DFT-PBEsol gives rhombohedral Ba3Sb2O8 [R-3m] a volume of 17.2 Å³ per atom. DFT-PBEsol predicts that tetragonal GaIn4N5 [I-4m2] has a volume of 14.6 Å³ per atom. DFT (r2SCAN) predicts that orthorhombic CuAgGa4As2Te4 [C222] has a maximum phonon frequency at Γ (simulation cell) of 247.4 cm⁻¹ and an enthalpy of mixing ΔH_mix from the I-4m2 end members CuGa2AsTe2 and AgGa2AsTe2 of 7.557 meV atom⁻¹. hybrid DFT (HSE06) predicts that Mo2ZrN [Cmmm] (on the lattice of Hf2ZrN) has an electronic density of states near the Fermi level (within about 0.2 eV) of 0.781 states/eV per atom and an average Fermi velocity of 3.289 10⁵ m/s. DFT (r2SCAN) gives monoclinic LaHgHfP3 [P2_1/m] a volume of 21.9 Å³ per atom. PET-OMat-S (machine-learned potential) gives monoclinic HgMoO4 [C2/c] a volume of 14.8 Å³ per atom. As measured, HgMoO4 (C2/c) has a volume of 13.58 Å³/atom (diffraction). PET-MAD-S 1.6 (machine-learned potential) gives Pb3GeTe8 [P422] a formation energy from the elements of -0.18 eV atom⁻¹. DFT-PBEsol predicts that Ir4BiSb3P4 [P1] has a volume of 18.7 Å³ per atom. PBEsol+U gives wolframite-type NiWO4 (+1% (001) biaxial strain) (remark: not the ground state) a magnetic moment of 0.33 μ_B/atom. DFT-PBEsol predicts that trigonal LaYPd2Ga2 [P-3m1] (remark: without LO-TO splitting) has a maximum zone-center phonon frequency (no LO-TO splitting) of 202 cm⁻¹. PBEsol+DMFT predicts that tetragonal TiZnIn2 [P4/mmm] has a largest long-lived d-shell local moment in the paramagnetic state of 0.165 μB, a largest unscreened (instantaneous) d-shell local moment of 1.709 μB and a quasiparticle mass renormalization of 1.195. DFT-PBEsol predicts that Mg4PdAu3Al2 [C2] has an electronic density of states near the Fermi level (within about 0.4 eV) of 0.334 states/eV per atom.